DFT results

Q: What does GGA-PBE give for orthorhombic TiSi$_2$O$_6$ (C222, orthorhombic) (keeping the Si$_2$GeO$_6$ lattice)?
A: The mean distance to the nearest neighbour is 1.627 Å and the mean distance from the Ti site to its 4 nearest neighbours is 1.787 Å.

Q: What does PBE+U give for FeTa2VO8 (Imm2)?
A: The largest spin moment on one atom is 4.300 μB.

Task: estimate the GGA-PBEsol result for rhombohedral WV$_6$N$_7$ (R$\bar{3}$, rhombohedral).
Answer: formation energy -1.0 eV per atom

Q: What does GGA-PBEsol give for rhombohedral PbZn$_3$S$_4$ (R3m, rhombohedral)?
A: The volume is 22 Å³ per atom.

Q: What does GGA-PBEsol give for hexagonal Ti$_{12}$Pb$_2$TlSn (P$\bar{6}$m2, hexagonal)?
A: The density of states within about 0.4 eV of the Fermi level is 1.238 states/eV per atom.

Task: estimate the PBE0@PBE result for orthorhombic HfSn$_3$O$_8$ (C222, orthorhombic) (under biaxial strain of -0.75% in the (001) plane).
Answer: calculated band gap 5.0 eV

Q: What does PET-OMat-S (machine-learned potential) give for Si2GeO6 (C222) (-0.8% biaxial strain in the (001) plane)?
A: The energy relative to the unstrained cell is 0.692 meV/atom and the mean in-plane stress, positive in tension is -0.913 GPa.

Q: What does DFT-LDA give for trigonal Sc$_2$AlN$_3$ (P$\bar{3}$m1, trigonal)?
A: The calculated band gap is 0.3 eV.

Q: What does GGA-PBEsol give for orthorhombic AlSb (aluminum antimonide) (Cmcm, orthorhombic) (-3% axial strain in the [010] direction) (remark: without LO-TO splitting)?
A: The highest zone-center phonon is 236 cm⁻¹.
In the lab, unstrained AlSb (F-43m) shows a highest zone-centre phonon of 319 cm⁻¹ (infrared reststrahlen reflectivity).

Task: estimate the GGA-PBE result for EuTe (Fm-3m) (+1% uniaxial strain along [111]).
Answer: magnetic moment 3.5 μB per atom

Q: What does PET-OMat-S (machine-learned potential) give for tetragonal ordered CuIn$_{0.5}$Ga$_{0.5}$Se$_2$ (I$\bar{4}$, tetragonal)?
A: The volume is 24 Å³ per atom.

Task: estimate the mBJ result for monoclinic ordered InP$_{0.5}$As$_{0.25}$Sb$_{0.25}$ (Pm, monoclinic) (remark: doubtful: the gap is so narrow that the bands may be inverted).
Answer: hole mass (harmonic mean over directions) 0.114 m_e

Q: What does vdW-DF-C09 give for monoclinic ordered Sn$_{0.25}$Ge$_{0.375}$Si$_{0.375}$ (Cm, monoclinic) (remark: doubtful: it includes the strain energy of another functional's geometry)?
A: The formation energy is 0.1 eV per atom.

Task: estimate the GGA-PBEsol result for orthorhombic YAlO$_3$ (yttrium orthoaluminate) (Imma, orthorhombic).
Answer: formation energy -3.4 eV per atom
In experiments on YAlO3 (perovskite, Pnma), the formation enthalpy is -1813.4 kJ/mol (298 K).

Q: What does TPSS give for cubic SrTiO3 (Pm-3m) (+1.2% uniaxial strain along [111])?
A: The calculated smallest direct gap is 2.418 eV.
Experiment gives unstrained SrTiO3 (Pm-3m) a smallest direct gap of 3.85 eV (spectroscopic ellipsometry at room temperature).

Task: estimate the EAM (force field) result for hcp silver (+1% axial strain in the [0001] direction) (remark: without LO-TO splitting).
Answer: highest zone-center phonon 160 cm⁻¹

Q: What does GGA-PBE give for ZnSiO3 (Imm2) (-2% uniaxial strain along [010])?
A: The lattice constant a is 2.785 Å, the lattice constant b is 10.80 Å, the lattice constant c is 5.945 Å, the density is 5.253 g/cm³, the mean distance to the nearest neighbour is 1.843 Å and the shortest distance from Zn to its first shell of neighbours is 1.998 Å.
Measurements on unstrained ZnSiO3 (amorphous) find a density of 3.86 g/cm³ (glass).

Q: What does MACE-MPA-0 (machine-learned potential) give for spinel hafnium(IV) nitride?
A: The formation energy is -1.7 eV per atom.

Q: What does SevenNet-l3i5 (machine-learned potential) give for orthorhombic LaWSb$_3$ (Pbcm, orthorhombic) (remark: without LO-TO splitting)?
A: The highest zone-center phonon is 183 cm⁻¹.

Q: What does SevenNet-l3i5 (machine-learned potential) give for orthorhombic ordered Sr$_{0.5}$Ca$_{0.5}$TiO$_3$ (Cmmm, orthorhombic) (under biaxial strain of +1% in the (001) plane)?
A: The energy relative to the unstrained cell is 2.157 meV/atom and the mean in-plane stress, positive in tension is 2.877 GPa.

Q: What does SCAN give for tetragonal AgAuPb$_4$ (I422, tetragonal)?
A: The density of states within about 0.2 eV of the Fermi level is 0.378 states/eV per atom.

Q: What does MACE-MPA-0 (machine-learned potential) give for tetragonal barium titanate (+1% axial strain in the [100] direction)?
A: The volume is 13 Å³ per atom.
In the lab, unstrained BaTiO3 (P4mm) shows a volume of 12.85 Å³/atom (diffraction).

Q: What does GGA-PBE give for monoclinic ordered Sc$_{0.4}$In$_{0.2}$Al$_{0.4}$N (C2/m, monoclinic) (under biaxial strain of +1% in the (010) plane) (remark: doubtful)?
A: The hole mass (harmonic mean over directions) is 0.624 m_e.

Q: What does PBE+D3(BJ) give for trigonal Mo3ReS7Se (P3m1) (biaxial ε_∥ = -2%, (0001) plane)?
A: The volume is 17 Å³ per atom.